DFT (LDA) gives In₂PSb (P4̄m2, no. 115) (remark: without LO-TO splitting) a top zone-centre optical mode of 287 cm-1.
DFT-PBE gives RbKAu₂ (Fm3̄m, no. 225) (at 4 gigapascals) (remark: without LO-TO splitting) a top zone-centre optical mode of 128 cm-1.
DFT-PBE gives Cs₂ZrF₄I₂ (P4/mmm, no. 123) (remark: without LO-TO splitting) a top zone-centre optical mode of 536 cm-1.
SCAN predicts that Sn₂TeS (P4/mmm, no. 123) (remark: without LO-TO splitting) has a top zone-centre optical mode of 96 cm-1.
MACE-MPA-0 (machine-learned potential) gives InGaO₃ (R3c, no. 161) (remark: without LO-TO splitting) a top zone-centre optical mode of 605 cm-1.
SevenNet-0 (machine-learned potential) gives Pb3Zr2Se7 (I4/mmm) (remark: without LO-TO splitting) a top zone-centre optical mode of 235 cm-1.
DFT-PBEsol predicts that Cd₄S₂SeTe (P3m1, no. 156) (remark: without LO-TO splitting) has a top zone-centre optical mode of 285 cm-1.
MACE-MPA-0 (machine-learned potential) predicts that PtCu₅ (P3̄m1, no. 164) (remark: without LO-TO splitting) has a top zone-centre optical mode of 239 cm-1.
SevenNet-0 (machine-learned potential) gives Cd₂AsF (P6̄m2, no. 187) (remark: without LO-TO splitting) a top zone-centre optical mode of 191 cm-1.
PBE+D3(BJ) predicts that LuScO₂Cl₂ (P4mm, no. 99) (remark: without LO-TO splitting) has a top zone-centre optical mode of 590 cm-1.
PET-MAD-S 1.6 (machine-learned potential) gives hexagonal diamond Sn (P63/mmc) (remark: without LO-TO splitting) a top zone-centre optical mode of 184 cm-1. Measurements on Sn (beta-Sn, body-centred tetragonal, I41/amd) find a highest zone-centre phonon of 125.1 cm⁻¹ (300 K, Raman scattering).
PET-OMat-S+D3(BJ) (machine-learned potential) predicts that CuPt-ordered InGaP2 (R3m) (-1.2% biaxial strain in the (10-10) plane) (remark: without LO-TO splitting) has a top zone-centre optical mode of 363 cm-1. As measured, unstrained InGaP2 (alloy, F-43m) has a highest zone-centre phonon of 372 cm⁻¹ (infrared transmission).